First-principles data

At the rev-vdW-DF2 level, NiZnO$_{4}$ (Amm2) shows a density of 5.523 g/cm³, a mean distance to the nearest neighbour of 1.928 Å, a lattice constant a of 3.685 Å, a lattice constant b of 2.953 Å, a lattice constant c of 10.39 Å and a mean distance from the Zn site to its 6 nearest neighbours of 2.059 Å.
According to DFT (PBE), Ba$_{2}$LaNbS$_{6}$ (C2/m) ((001)-plane biaxial strain: +1.6%) has a volume of 28 Å³ per atom.
At the DFT-LDA level, ferroelectric LiNbO$_{3}$ (uniaxial strain ε = -3% along [1$\bar{1}$00]) shows a hole mass (harmonic mean over directions) of 1.789 m_e.
At the r2SCAN meta-GGA level, ZrPt$_{2}$NiGe$_{4}$ (Pm) (+2% axial strain along [010] at fixed cross-section) shows a density of states within about 0.2 eV of the Fermi level of 0.466 states/eV per atom.
According to DFT (PBE), IrNi$_{3}$Si$_{4}$ (Pm) has a mean distance from the Ir site to its 10 nearest neighbours of 2.567 Å.
According to HSE03, TaTi2MoCN3 (P3m1) has a largest spin moment on one atom of 0.450 μB.
According to MACE-MPA-0 (machine-learned potential), ZnNiBi$_{2}$ (P$\bar{3}$m1) has a volume of 22 Å³ per atom.
According to MACE-MPA-0 (machine-learned potential), Ga$_{2}$PAs (Pmn2$_{1}$) ((001)-plane biaxial strain: +2%) has an energy relative to the unstrained cell of 5.932 meV/atom and a mean in-plane stress, positive in tension of 2.054 GPa.
According to DFT (PBEsol), stannite Cu$_{2}$CdSiTe$_{4}$ (I$\bar{4}$2m) (uniaxial strain ε = +2.4% along [110]) (remark: doubtful) has a mean transverse strain of -0.647 %.
According to PET-OMAD-S+D3(BJ) (machine-learned potential), Al6ScInN8 (R-3m) has a volume of 9 Å³ per atom.
At the DFT (PBEsol) level, Cu2Sc2S3Se (C2) shows a mean electron mass of 0.95 electron masses.
At the MACE-MPA-0 (machine-learned potential) level, Mg$_{10}$AlAs (Amm2) (uniaxial strain ε = +1.2% along [010]) shows a volume of 22 Å³ per atom.
At the DFT (PBE) level, Pt$_{2}$Pd$_{2}$GeSi$_{3}$ (Pm) ((001)-plane biaxial strain: +2%) shows a volume of 16 Å³ per atom.
According to MACE-MPA-0 (machine-learned potential), Co$_{4}$B$_{3}$ (C2/c) has a lowest optical phonon at the zone centre (negative if imaginary) of 99.15 cm⁻¹.
Experiment gives CdSe (P63mc) a = 6.05 Å and a density of 5.66 g/cm³. At the DFT (PBEsol) level, wurtzite CdSe (P6$_{3}$mc) shows a lattice constant a of 4.296 Å, a lattice constant c of 7.013 Å, a density of 5.672 g/cm³, a mean distance to the nearest neighbour of 2.629 Å, a shortest distance from Se to its first shell of neighbours of 2.629 Å and a longest distance from Se to its first shell of neighbours of 2.634 Å.
As measured, ScB2 (P6/mmm) has a formation enthalpy of -307 kJ/mol (298 K, solute-solvent drop calorimetry). According to DFT (PBEsol), AlB2-type ScB$_{2}$ has an energy of formation of -0.9 eV per atom.
According to SevenNet-l3i5 (machine-learned potential), tetragonal erbium niobium oxide ErNbO4 (I-4m2, #119) ((001) plane strained biaxially by -2%) has a volume of 15 Å³ per atom.
At the DFT-LDA level, PbBi2ZrO6 (R3) (R3 order with 80% unlike pairs) shows a volume of 15 Å³ per atom.
According to DFT (PBE), GaAlAs$_{2}$ (P3m1) (remark: without LO-TO splitting) has a top optical phonon of 344 cm⁻¹.
According to DFT (PBE), Cu$_{2}$InAlO$_{4}$ (Imm2) ((100)-plane biaxial strain: +0.5%) has a lattice constant a of 3.088 Å, a lattice constant b of 23.13 Å, a lattice constant c of 5.510 Å, a density of 5.618 g/cm³, a mean distance to the nearest neighbour of 1.918 Å and a shortest distance from Al to its first shell of neighbours of 1.930 Å.
According to HSE06 hybrid DFT, a 2D sheet of GeS (with the lattice vectors of GeSe) has an electron affinity of 3.3 eV.
At the DFT (PBEsol) level, a 2D sheet of ZrMoTe$_{4}$ shows a work function of 4.8 eV.
Experiment gives unstrained GaInP2 (alloy, F-43m) a band gap of 1.9 eV (295 K). According to HSE06@PBE, CuAu-ordered GaInP$_{2}$ ((001)-plane biaxial strain: +2.4%) has a calculated band gap of 1.6 eV.
At the r2SCAN meta-GGA level, CdHgZnTe$_{3}$ (P3m1) shows a shear modulus (Hill average) of 16.57 GPa, a Young's modulus (Hill average) of 44.01 GPa, an elastic constant C11 of 66.86 GPa, an elastic constant C12 of 30.13 GPa and an elastic constant C13 of 27.84 GPa.